| Compound | Symmetry | Theory | Remark | Average volume per atom [Å^3/atom] | lab value |
|---|---|---|---|---|---|
| YScN₂ (yttrium scandium nitride) | P4/mmm | PET-OMat-S+D3(BJ) (machine-learned potential) | - | 12.9 | - |
| PbAs2O6 | P-31m | SevenNet-l3i5 (machine-learned potential) | - | 13.3 | - |
| MgZn3S3Se | R3m | PET-OMAD-S (machine-learned potential) | - | 20.8 | - |
| TiS₂ (titanium sulfide) | P-3m1 | rev-vdW-DF2 | - | 18.6 | volume 18.96 Å³/atom (diffraction) |
| BaSrZr2O6 | I4mm | MACE-MPA-0+D3(BJ) (machine-learned potential) | - | 14.9 | - |
| rhombohedral Bi₂Se₃ | R-3m | PBE+D3(BJ) | - | 28.1 | volume 28.38 Å³/atom (diffraction) |
| zinc-blende AlSb | - | MACE-MPA-0 (machine-learned potential) | - | 29.9 | volume 28.86 Å³/atom (diffraction) |
| Hf₂O₃S₅Sn₂ | Cm | r²SCAN | - | 19.0 | - |
| PbCdTe₂ (lead cadmium telluride) | R3m | PET-OMat-S+D3(BJ) (machine-learned potential) | - | 37.6 | - |
| NiRhCuAl | Pmm2 | PET-OMat-S (machine-learned potential) | - | 12.6 | - |
| ordered GaTeCl₀.₅I₀.₅ | P2/m | PET-MAD-S 1.6+D3(BJ) (machine-learned potential) | - | 31.9 | - |
| S₂Se | C2 | PBE+D3(BJ) | doubtful | 23.7 | - |
| GeSi₅W₃ | Fmm2 | GGA-PBE | - | 14.0 | - |
| InGaNAs | P3m1 | GGA-PBEsol | - | 18.9 | - |
| Pt2B | P63/mmc | MACE-MPA-0 (machine-learned potential) | - | 13.2 | - |
| In₂Te₅ (indium telluride) | I4/m | PET-OMat-S (machine-learned potential) | - | 36.9 | In2Te5 (C2/c): volume 35.19 Å³/atom (diffraction) |